DFT results

| Crystal | Space group | System | measured | Method | Remark | Result |
|---|---|---|---|---|---|---|
| Ge2SbGaTe5 | P3m1 | P3m1 order with 40% unlike pairs | - | LDA | doubtful: it includes the strain energy of another functional's geometry | energy relative to the P3m1 ordering with 20% unlike pairs 5.505 meV atom⁻¹ |
| K3ScCl6 | Fm-3m | - | - | BLYP | - | volume per atom 32.7 A^3/atom |
| rhombohedral ordered Sn₀.₁Ge₀.₉ | R3m | - | - | WC | doubtful | density of states N(E) averaged over approximately EF ± 0.2 eV 0.045 states/eV per atom |
| γ′-Fe4C | Pm-3m | - | - | AM05 | doubtful: it includes the strain energy of another functional's geometry | E_f 0.10 eV atom⁻¹ |
| Ag3Zn3Ga2 | Pmm2 | - | - | r2SCAN | - | volume per atom 16.0 A^3/atom |
| ordered Sn₀.₅Ge₀.₅Te₂ | - | 2D form | - | PBEsol | - | E_f 0.06 eV atom⁻¹ |
| monoclinic ordered Ta₀.₇₅Nb₀.₂₅N | C2/c | - | - | PET-OMat-S (machine-learned potential) | - | volume per atom 10.8 A^3/atom |
| monoclinic Al₂N₃Sc | Cm | - | - | PBE | - | volumetric mass density 3.303 g/cm3; average nearest-neighbor distance 1.932 Å; a-axis lattice constant 11.63 Å; length of lattice vector b 3.257 Å; cell length c 7.643 Å; lattice angle β of the conventional cell 101.9 ° |
| PtPdNi2Si4 | Pm | -0.75% uniaxial strain along [010] | - | RPBE | - | density of states N(E) averaged over approximately EF ± 0.2 eV 0.292 states/eV per atom |
| monoclinic C₂Ge₂PbSi₃ | Cm | - | - | PET-OMAD-S (machine-learned potential) | - | E_f 0.26 eV atom⁻¹ |
| BP | F-43m | on the lattice of BAs | unstrained BP (zinc blende, F-43m): highest zone-centre phonon 794 cm⁻¹ (300 K, Raman scattering) | LDA | without LO-TO splitting | highest Γ-point phonon frequency 692 cm⁻¹ |
| NbMoN2 | Cm | +1% biaxial strain in the (001) plane | - | PBEsol | - | largest Nb–ligand distance in the first coordination shell 2.229 Å; out-of-plane strain ε⊥ for the (001) orientation -0.666 % |
| NaLiBi2O6 | R3 | - | - | HSE06@PBE | - | computed Eg^dir 2.758 eV |
| hexagonal NbSbSe₂Te₂ | P6̄m2 | - | - | PW91 | - | density of states N(E) averaged over approximately EF ± 0.2 eV 0.691 states/eV per atom |
| tetragonal S₄ScSi₄V₂Y | I4mm | (001)-plane biaxial strain: +2.4%, cell clamped out of plane | - | r2SCAN | doubtful | strain energy per atom 15.49 meV atom⁻¹ |
| GeInSbS4 | I-4m2 | - | - | PBE | - | volumetric mass density 4.573 g/cm3; average nearest-neighbor distance 2.664 Å; a-axis lattice constant 5.448 Å; cell length c 10.71 Å; In-site bond length averaged over the 6 nearest neighbours 2.694 Å |
| In6AlGaS8 | Amm2 | +1.2% biaxial strain in the (010) plane | - | HSE06@PBE | - | computed Eg^dir 1.441 eV |
| hcp Ir | P6₃/mmc | under biaxial strain of +1% in the (0001) plane | - | r2SCAN | doubtful | Fermi velocity averaged over the Fermi surface 5.123 10⁵ m/s; strain energy per atom 5.418 meV atom⁻¹ |
| hexagonal CW | - | - | band gap 0 eV (a metal, no gap) | WC | - | computed VBM–CBM gap 0.00 eV |
| trigonal AsBrHgMg | P3m1 | - | - | PBE | - | computed VBM–CBM gap 0.00 eV |
| CoPd2NiGe4 | Pm | -0.5% biaxial strain in the (001) plane | - | PBEsol | - | density of states N(E) averaged over approximately EF ± 0.2 eV 0.309 states/eV per atom; strain energy per atom 0.520 meV atom⁻¹; half-trace of the in-plane stress tensor (compression negative) -1.135 GPa |
| ScBiO3 | R32 | - | - | PBE | - | E_f -2.26 eV atom⁻¹ |
| tetragonal CaF₂ | P4₂/mnm | (001)-plane biaxial strain: +3.6%, cell clamped out of plane | unstrained CaF2 (fluorite, Fm-3m): smallest direct gap 11.7 eV (single crystal, Γ15-Γ1 interband transition, above exciton peak, reflection spectra) | GW (G0W0@PBEsol) | - | computed Eg^dir 10.09 eV |
| MnAu2 | I4/mmm | -1.5% biaxial strain in the (001) plane | unstrained MnAu2 (tetragonal, I4/mmm): saturation moment per atom 1.16 μB (in a saturating field, field-induced ferromagnetic state, extrapolated to infinite field and 0 K, magnetization) | PBE | - | magnetization M 1.35 μB per atom |